Computed values

crystal & symmetry & theory & result & observed \\
\hline
Magnéli phase V4O7 & - & r2SCAN+D4 & formation enthalpy -2.72 eV/atom & formation enthalpy -631 kcal/mol (298 K) \\
sinoite (Si2ON2) & - & vdW-DF2 & lattice constant a 8.992 Å; lattice parameter b 5.564 Å; unit-cell edge length c 4.930 Å & a = 8.871, b = 5.491, c = 4.85 Å (diffraction, on the paper's own axes) \\
Na3Si17 & Fd-3m & revPBE+D3 & formation enthalpy -0.03 eV/atom & - \\
YVO4 & I41/amd & revPBE & formation enthalpy -2.91 eV/atom & - \\